Computed values

- TaNbRu2 (P4mm, #99), (110) in-plane biaxial strain of +1.5%: r²SCAN mean atomic volume 16.1 Å3/atom
- Hf4Si3Ge (Cmmm, #65): LAK electronic DOS in a window of about ±0.2 eV centered on the Fermi energy 0.373 states/eV per atom
- PdNi (P-6m2, #187): r²SCAN electronic DOS in a window of about ±0.2 eV centered on the Fermi energy 1.376 states/eV per atom, average Fermi velocity 2.375 10⁵ m/s, electron spin polarization in an energy window around EF -80.86 %, highest spin moment of any atom 0.911 μB
- Fe3CoPtNi (P4mm, #99), (001) in-plane biaxial strain of +1%: GGA-PBEsol net magnetization 1.82 μB/atom
- W3MoO12 (P4/mmm, #123), (110) in-plane biaxial strain of +1.2%: GGA-PBEsol ΔE vs. the undeformed cell 4.991 meV/atom, mean biaxial stress (tension positive) 5.048 GPa
- CrB-type VB (Cmcm), +1.5% biaxial strain in the (001) plane: SCAN electronic DOS in a window of about ±0.2 eV centered on the Fermi energy 0.297 states/eV per atom, average Fermi velocity 3.949 10⁵ m/s
- B2 RhFe: RPBE formation enthalpy -0.13 eV/atom
- PbSiC2 (P63mc, #186): PET-MAD-S 1.6 (machine-learned potential) mean atomic volume 14.2 Å3/atom
- TaWCo6 (P4/mmm, #123): SevenNet-0 (machine-learned potential) (remark: without LO-TO splitting) highest Γ-point phonon frequency 230 cm^-1
- SnPI (Cm, #8), under +1.12% shear between [010] and [001]: LDA me* 0.24 m0
- Zn3S2Se (P3m1), -1.2% biaxial strain in the (11-20) plane: PET-MAD-S 1.6 (machine-learned potential) ΔE vs. the undeformed cell 2.391 meV/atom, mean biaxial stress (tension positive) -1.607 GPa
- Hf4Sn2SiGeO16 (Pmmm, #47), [010] axis strained uniaxially by +1%: PET-OMat-S (machine-learned potential) ΔE vs. the undeformed cell 1.064 meV/atom, uniaxial stress σ (positive in tension) 2.950 GPa
- CrNbN2 (P3m1): MACE-MPA-0 (machine-learned potential) frequency of the lowest Γ-point optical mode (negative values denote imaginary frequencies) 123.7 cm^-1
- Hf2SSe3 (P3m1): HSE computed direct band gap 1.973 eV; vs experiment: Hf2SSe3 (alloy, P-3m1): band gap 1.35 eV (300 K, optical absorption edge)
- TiTaRe2 (Pmmm), -1% biaxial strain in the (010) plane: GGA-PBEsol cell parameter a 3.091 Å, b 4.395 Å, c-axis length 4.458 Å, ρ 16.48 g/cc, average nearest-neighbor distance 2.687 Å, shortest Ti–neighbor distance in the first coordination shell 2.687 Å
- CaLu2Co3Ga8 (Immm, #71): GGA-PBE formation enthalpy -0.45 eV/atom
- MoWS4 (P-6m2, #187), +2% equibiaxial strain in (0001), other strain components zero: GW (G0W0@PBE) computed band gap 1.14 eV; vs experiment: unstrained MoWS4 (alloy, P63/mmc): band gap 1.4 eV (photoluminescence at ambient conditions)
- Na4Br3Cl (Pm-3m, #221), under 1 GPa: GGA-PBEsol cell parameter a 5.782 Å, ρ 3.153 g/cc, average nearest-neighbor distance 2.891 Å, shortest Na–neighbor distance in the first coordination shell 2.891 Å, maximum first-shell Na–neighbour separation r_max 2.891 Å, ΔV/V -4.005 %
- Mn2STe (R-3m, #166): GGA-PBEsol net magnetization 0.00 μB/atom
- InGe2GaSe5 (P3m1, #156): rVV10 (remark: doubtful) electronic DOS in a window of about ±0.2 eV centered on the Fermi energy 0.103 states/eV per atom
- Cu3TaTe3Se (R3m): r2SCAN0 computed direct band gap 3.186 eV
- monoclinic AlNbO4: GW (G0W0@PBE) computed direct band gap 5.997 eV
- LaNbO4 (P2/c, #13): WC formation enthalpy -3.25 eV/atom
- Gd8CoGa3 (P63mc, #186): PBE+U net magnetization 4.83 μB/atom